| Compound | Space group | Case | Theory | Remark | Result | experiment |
|---|---|---|---|---|---|---|
| HfZr₂TiSe₈ | P3m1 | tellurium incorporated on the selenium sublattice (site 7 of 8), on 1 of 32 sublattice sites | r2SCAN+D3(BJ) | - | lattice parameter along the a axis 3.730 Å; unit-cell parameter c 24.66 Å; average nearest-neighbor distance at the 3-coordinate dopant site 2.862 Å; relative change in volume per atom 0.830 % | - |
| chalcopyrite AgAlSe₂ | I4̄2d | lead incorporated on the aluminum sublattice, on 1 of 10 sublattice sites | DFT-r2SCAN | - | lattice parameter along the a axis 6.013 Å; unit-cell parameter c 11.15 Å; average nearest-neighbor distance at the 4-coordinate dopant site 2.797 Å; relative change in volume per atom 2.376 % | - |
| TaIrZn2 | F-43m | Al substituting for Zn (next to 4 Ir and 4 Zn), 1 in 16 | DFT-r2SCAN | - | lattice parameter along the a axis 6.189 Å; average nearest-neighbor distance at the 8-coordinate dopant site 2.668 Å; relative change in volume per atom 0.350 % | - |
| Ba₅Pt₂In | Fmmm | - | DFT-r2SCAN | - | lattice parameter along the a axis 12.21 Å; b 12.21 Å; unit-cell parameter c 16.13 Å | - |
| Ta₇Mo | P4/mmm | rhenium incorporated on the molybdenum sublattice, on 1 of 4 sublattice sites | DFT-r2SCAN | - | lattice parameter along the a axis 4.631 Å; unit-cell parameter c 6.579 Å; average nearest-neighbor distance at the 8-coordinate dopant site 2.804 Å; relative change in volume per atom -0.293 % | - |
| CaPtIn₅ | P4/mmm | cobalt incorporated on the platinum sublattice, on 1 of 4 sublattice sites | DFT-r2SCAN | - | lattice parameter along the a axis 4.670 Å; unit-cell parameter c 7.509 Å; average nearest-neighbor distance at the 8-coordinate dopant site 2.701 Å; relative change in volume per atom -1.468 % | - |
| Co₂PdNi | P6̄m2 | - | DFT-r2SCAN | - | lattice parameter along the a axis 2.588 Å; unit-cell parameter c 16.46 Å; ρ 9.841 g/cm^3; mean nearest-neighbour (NN) spacing 2.478 Å; closest atom–atom distance 2.439 Å | - |
| RbLaW₂O₈ | C2/m | - | DFT-HSE06 | - | lattice parameter along the a axis 10.40 Å; b 10.93 Å; unit-cell parameter c 7.692 Å; β (conventional cell) 126.1 deg | - |
| anti-ThCr2Si2-type La₂BiO₂ | - | calcium incorporated on the bismuth sublattice, on 1 of 5 sublattice sites | DFT-r2SCAN | - | lattice parameter along the a axis 4.153 Å; unit-cell parameter c 14.12 Å; average nearest-neighbor distance at the 20-coordinate dopant site 3.857 Å; relative change in volume per atom 2.935 % | - |
| VNi₁₂Ga₃ | P4/mmm | zinc incorporated on the nickel sublattice (site 2 of 5), Zn doping level: 4.17% | DFT-PBEsol | - | lattice parameter along the a axis 3.551 Å; unit-cell parameter c 13.94 Å; average nearest-neighbor distance at the 12-coordinate dopant site 2.504 Å; relative change in volume per atom 0.683 % | - |
| BaIrIn2 | R3m | - | DFT-r2SCAN | - | lattice parameter along the a axis 4.678 Å; unit-cell parameter c 18.07 Å; ρ 8.135 g/cm^3; mean nearest-neighbour (NN) spacing 2.900 Å; closest atom–atom distance 2.727 Å | - |
| orthorhombic PtSi | Pnma | Pd substituting for Pt, 12.5% Pd | DFT-PBEsol | - | lattice parameter along the a axis 5.571 Å; b 3.597 Å; unit-cell parameter c 5.926 Å; average nearest-neighbor distance at the 10-coordinate dopant site 2.654 Å; relative change in volume per atom -0.323 % | - |
| 2H-TaSe2 | P63/mmc | Zr substituting for Ta, 7.14% Zr | r2SCAN+D3(BJ) | - | lattice parameter along the a axis 3.464 Å; unit-cell parameter c 12.99 Å; average nearest-neighbor distance at the 6-coordinate dopant site 2.667 Å; relative change in volume per atom 1.086 % | - |
| Sc₄SbS₃ | P6₃/mmc | lead incorporated on the antimony sublattice, on 1 of 6 sublattice sites | DFT-r2SCAN | - | lattice parameter along the a axis 3.753 Å; unit-cell parameter c 25.40 Å; average nearest-neighbor distance at the 6-coordinate dopant site 2.963 Å; relative change in volume per atom -0.025 % | - |
| orthorhombic Sb₂Se₃ | - | - | rev-vdW-DF2 | - | lattice parameter along the a axis 11.90 Å; b 4.021 Å; unit-cell parameter c 11.44 Å; ρ 5.832 g/cm^3; mean nearest-neighbour (NN) spacing 2.702 Å; avg. interlayer spacing 5.949 Å | a = 11.781, b = 3.977, c = 11.631 Å (powder X-ray diffraction, on the paper's own axes), density 5.81 g/cm³ (orthorhombic, 298 K) |
| Ca₂ZrPd₉ | P4/mmm | - | DFT-r2SCAN | - | lattice parameter along the a axis 4.058 Å; unit-cell parameter c 12.20 Å | - |
| GaBP2 | Pmc21 | - | DFT-r2SCAN | - | lattice parameter along the a axis 3.472 Å; b 6.176 Å; unit-cell parameter c 5.822 Å | - |
| CsKAgSb | P21/m | Bi substituting for Sb, 1 in 8 | DFT-HSE06 | - | lattice parameter along the a axis 6.602 Å; b 6.509 Å; unit-cell parameter c 7.557 Å; average nearest-neighbor distance at the 2-coordinate dopant site 2.779 Å; relative change in volume per atom 0.573 % | - |
| Cs₂TeO₃ | P3 | gallium incorporated on the tellurium sublattice, on 1 of 6 sublattice sites | DFT-r2SCAN | - | lattice parameter along the a axis 6.790 Å; unit-cell parameter c 8.014 Å; average nearest-neighbor distance at the 3-coordinate dopant site 1.780 Å; relative change in volume per atom 0.071 % | - |
| LiB₆C | Amm2 | - | DFT-r2SCAN | - | lattice parameter along the a axis 4.693 Å; b 8.987 Å; unit-cell parameter c 5.635 Å | - |
| Zr2Co12Si7 | P-6 | Ga substituting for Si (site 1 of 3), 1 in 14 | DFT-r2SCAN | doubtful: the cells may be in different spin or electronic states, so their differences needn't come from the stated change | lattice parameter along the a axis 8.967 Å; unit-cell parameter c 3.607 Å; average nearest-neighbor distance at the 3-coordinate dopant site 2.258 Å; relative change in volume per atom 1.389 % | - |
| Zr2TiSnS8 | P2/m | Te substituting for S (site 2 of 4), 1 in 16 | r2SCAN+D3(BJ) | - | lattice parameter along the a axis 6.335 Å; b 3.619 Å; unit-cell parameter c 11.87 Å; average nearest-neighbor distance at the 3-coordinate dopant site 2.888 Å; relative change in volume per atom 3.164 % | - |
| Li₃Ba₂TaN₄ | C2/c | - | DFT-HSE06 | - | lattice parameter along the a axis 11.22 Å; b 5.643 Å; unit-cell parameter c 11.03 Å; ρ 5.782 g/cm^3; mean nearest-neighbour (NN) spacing 2.146 Å; β (conventional cell) 118.9 deg | a = 11.294, b = 5.678, c = 11.35 Å (single crystal, 298 K, single-crystal X-ray diffraction, on the paper's own axes) |
| YAgSSe | R3̄m | - | DFT-r2SCAN | - | lattice parameter along the a axis 4.402 Å; unit-cell parameter c 33.40 Å | - |
| HfSnS₂Se₂ | P3̄m1 | gallium incorporated on the tin sublattice, on 1 of 4 sublattice sites | r2SCAN+D3(BJ) | - | lattice parameter along the a axis 3.684 Å; unit-cell parameter c 11.75 Å; average nearest-neighbor distance at the 6-coordinate dopant site 2.500 Å; relative change in volume per atom -3.901 % | - |
| Ga3AlAs4 | Pmm2 | - | DFT-r2SCAN | - | lattice parameter along the a axis 4.011 Å; b 8.022 Å; unit-cell parameter c 5.671 Å | - |
| ordered Cd₀.₅Zn₀.₅Te | P1 | - | DFT-r2SCAN | - | lattice parameter along the a axis 4.452 Å; b 8.634 Å; unit-cell parameter c 13.91 Å | - |
| Sn₂Pt₃S₃Se₇ | P3m1 | - | r2SCAN+rVV10 | - | lattice parameter along the a axis 3.714 Å; unit-cell parameter c 27.85 Å | - |
| TiSiC₂ | Pmc2₁ | - | DFT-HSE06 | - | lattice parameter along the a axis 3.231 Å; b 5.876 Å; unit-cell parameter c 4.764 Å; ρ 3.671 g/cm^3; mean nearest-neighbour (NN) spacing 1.904 Å; closest atom–atom distance 1.857 Å | - |
| Ta₂Te₃ | - | sulfur incorporated on the tellurium sublattice (site 1 of 3) in a sheet, on 1 of 18 sublattice sites | DFT-r2SCAN | - | lattice parameter along the a axis 3.562 Å; b 10.27 Å; out-of-plane distance between the outermost atoms 4.171 Å; average nearest-neighbor distance at the 4-coordinate dopant site 2.586 Å; ΔA_atom/A_atom -0.933 % | - |
| ScVO₄ | Cmcm | tin incorporated on the vanadium sublattice, on 1 of 6 sublattice sites | DFT-r2SCAN | - | lattice parameter along the a axis 5.708 Å; b 8.508 Å; unit-cell parameter c 6.518 Å; average nearest-neighbor distance at the 4-coordinate dopant site 1.940 Å; relative change in volume per atom 1.353 % | - |
| BiO₂ | P1̄ | scandium incorporated on the bismuth sublattice (6-fold site), on 1 of 12 sublattice sites | DFT-r2SCAN | - | lattice parameter along the a axis 5.256 Å; b 5.499 Å; unit-cell parameter c 6.659 Å; average nearest-neighbor distance at the 6-coordinate dopant site 2.150 Å; relative change in volume per atom -3.027 % | - |